- cubic tin ditelluride (SnTe2) (Pa-3), (001) surface plane, 3.7 Å slab: DFT (PBEsol) (remark: doubtful) E_vac − E_F 4.2 eV
- palladium (Pd), thin film exposing the (311) face, approximately 10 Å thick: DFT-LDA E_vac − E_F 5.3 eV
- FeNiP4 (P2/m), (110) surface, 10.0 Å film: r2SCAN meta-GGA (remark: doubtful) E_vac − E_F 5.2 eV
- orthorhombic silver(II) fluoride, 2D form, layer count 1: r2SCAN+D3(BJ) E_vac − E_F 7.3 eV
- RhCo (P-6m2), (11-20) surface, 8.0 Å film: revPBE E_vac − E_F 3.9 eV
- tetragonal iron selenide (FeSe) (P4/nmm), 2D form, 3-layer: r2SCAN meta-GGA (remark: doubtful) E_vac − E_F 4.5 eV [experiment: FeSe (P4/nmm): work function = 5.05 eV (on the (001) face, by laser photoemission, on a cleaved crystal)]
- KNi2S2 (I4/mmm), (101) surface, 3.7 Å film: r2SCAN meta-GGA E_vac − E_F 4.3 eV
- hexagonal TiW2CN2 (P-6m2), (11-20) surface plane, 7.2 Å slab: r2SCAN meta-GGA E_vac − E_F 4.5 eV
- Y3C2Br (P-3m1), (11-20) surface, 3.6 Å film: DFT-LDA E_vac − E_F 2.5 eV
- VSe2, sheet: r2SCAN meta-GGA E_vac − E_F 5.1 eV
- trigonal tellurium (P3121), (0001) surface plane, 9.9 Å slab: DFT (PBE) E_vac − E_F 4.5 eV [experiment: Te (P3121): work function = 4.8 eV (approximate value)]
- Sc2BC2, thin film exposing the (110) face, ca. 9 Å thick, outermost scandium exchanged for gallium: DFT (PBE) E_vac − E_F 4.9 eV
- CoPd (R-3m), (10-10) surface, 3.8 Å film: DFT (PBEsol) E_vac − E_F 4.8 eV
- orthorhombic ThFe2CSi (Cmcm), (100) surface plane, 5.8 Å slab: DFT (PBEsol) E_vac − E_F 4.1 eV
- orthorhombic CoNiGeSi (Pmn21), (010) surface plane, 5.3 Å slab: DFT (PBE) E_vac − E_F 4.5 eV
- monoclinic LuZr (Cm), (010) surface plane, 8.2 Å slab: DFT (PBEsol) E_vac − E_F 3.1 eV